Computed values

Compound	Space group	Case	experimental value	Theory	Result
Ca3Hf5Zr2N10 (100) surface	C2/m, no. 12	-	-	r²SCAN	E_surf 1.0 J/m²
CuGaI4	I-4, no. 82	-	-	HSE06	computed energy band gap 3.2 eV
SrCa2SnTe4	Fmm2, no. 42	interstitial H atom (H_i)	-	r2SCAN, against HSE06's band edges	donor level below the CBM 0.82 eV; acceptor level position above Ev 0.59 eV; depth of the defect's deepest level from the nearer band edge 0.59 eV; formation energy of H_i⁺ at the VBM 1.34 eV
CuZn2Ta2N5	Cmc21, no. 36	-	-	the study of doping limits (r2SCAN, against HSE06's band edges)	p-type pinning energy relative to the VBM 1.73 eV; n-type doping limit below the conduction band minimum 1.07 eV; doping limit (lesser of n-type and p-type) 1.07 eV
GdNb2O6	P-1, no. 2	-	-	r2SCAN+rVV10	theoretical density 5.94 g/cm^3; energy relative to the most stable decomposition products 102 meV per atom; cohesion energy 7.04 eV/atom
Ba3HfO5	P4/mmm, no. 123	-	-	G0W0 with spin-orbit coupling	computed energy band gap 4.5 eV
Fe3BO6	Pnma, no. 62	-	volume = 9.60 Å³/atom (diffraction)	r2SCAN+U	volume per atom 10 A^3/atom
SrCaTiO4	Pbcm, no. 57	-	-	r²SCAN	formation energy -3.4 eV/atom
Li8Ba3Ca3Si4N12	C2, no. 5	-	-	DD-r2SCANH with spin-orbit coupling	bandgap difference (lowest direct − fundamental, DD-r2SCANH) 0.03 eV
MgGa2I8	C2/m	-	-	HSE06	computed minimum direct band gap 2.87 eV; bandgap calculated with spin–orbit coupling (SOC) 2.45 eV
BeCoRhO4	P4122	-	-	HSE06	computed energy band gap 2.7 eV
CoGe	P-62m, no. 189	-	-	r²SCAN	G-modulus 100 GPa; Young's modulus 252 GPa
Sr23O22(O2)2	P4mm, no. 99	-	-	r²SCAN	volume per atom 17 A^3/atom
Li2In	P6/mmm	compare: structure	-	LDA	volume V calculated within the local density approximation (LDA) 16.93 A^3/atom; E_f (LDA) -0.340 eV/atom
CsAgZrS3	P21/m	(10-1) surface	-	r2SCAN+rVV10	ionization potential (IP) 2.1 eV
Zr3Ta6PbSnC7	P-3m1	-	-	r²SCAN	magnetization M 0.0 μB per atom
Bi6Nb5Se16	Cm, no. 8	-	-	r2SCAN+rVV10	magnetization M 0.0 μB per atom
ErRhS3	Pnma, no. 62	-	-	r²SCAN	theoretical density 6.81 g/cm^3; energy relative to the most stable decomposition products 54 meV per atom
HfTiN2I2	P2/c, no. 13	-	-	rev-vdW-DF2	magnetization M 0.0 μB per atom
LiSrCaMg2AlN4	P2/m	-	-	r2SCAN+U ΔSCF, scaled to measurement	estimated position of the lowest-energy 4f–5d absorption of trivalent cerium 1.62 eV
CrFeCo4Si2	P4/mmm, no. 123	-	-	r²SCAN	bulk modulus 239 GPa
Hf6Ga3Ge6SiTe2	I-4m2, no. 119	-	-	r2SCAN+rVV10	formation energy -0.6 eV/atom
Ga3SiCN3	Pm, no. 6	-	-	r²SCAN	bulk modulus 205 GPa
BeHPO4·H2O	P1, no. 1	-	-	r2SCAN+rVV10	formation energy -2.0 eV/atom